Computed values

Within DFT (PBE), VNiSi (F-43m) is found to have a largest atomic spin magnetic moment of 0.744 μ_B.

Fe₃C₂(110) (I4/mmm) (d_slab = 4.0 Å) was studied in DFT (PBE), where its vacuum work function equals 4.9 eV.

A substitutional Cd impurity at the Ga site in zinc blende GaBi (F-43m) (1 in every 16 substituted) was studied in DFT (PBE), where its electronic density of states near the Fermi level (within about 0.4 eV) equals 0.135 states/eV per atom.

Within HSEsol, the (110) surface of AlN (Fm-3m) (7.2 Å film) is found to have a calculated smallest valence-to-conduction band gap at the same k-point of 1.911 eV. Measurements on AlN (F-43m) find a smallest direct gap of 5.93 eV (film, spectroscopic ellipsometry).

α-WP₂(100) (d_slab = 7.4 Å) was studied in DFT (PBEsol), where its vacuum work function equals 4.7 eV.

tetragonal YC₂ was studied in DFT (PBEsol), where its formation energy per atom equals -0.2 eV per atom. When it is measured, the formation enthalpy is -27 kcal/mol (298 K).

Within MACE-MPA-0 (machine-learned potential), In₂PAs (I-42d) is found to have a K_0 of 62 GPa.

CsLaSi₄ (C222₁) was studied in DFT (PBEsol), where its formation energy per atom equals -0.2 eV per atom.

The neutral Cu vacancy in Al₂Cu (P-3m1) (calculated in a cell of 27 atoms) was studied in DFT (PBE), where its electronic density of states near the Fermi level (within about 0.4 eV) equals 0.290 states/eV per atom.

Within rev-vdW-DF2, a substitutional Sb impurity at the Mo site (site 1 of 4) in Mo₄Se₃Te₅ (P3m1) (1 in every 12 substituted) is found to have a unit cell dimension a of 3.502 Å, a lattice parameter c of 27.15 Å, an avg. dopant–NN distance (6 neighbors) of 2.874 Å and a change in average atomic volume of 2.393 %.

Ta2NbVO10 (Pm) was studied in revPBE, where its calculated band gap equals 1.0 eV.

The (110) surface of Zn3SO2 (Cmc21) (5.2 Å film) was studied in PW91, where its CBM depth below vacuum equals 4.4 eV.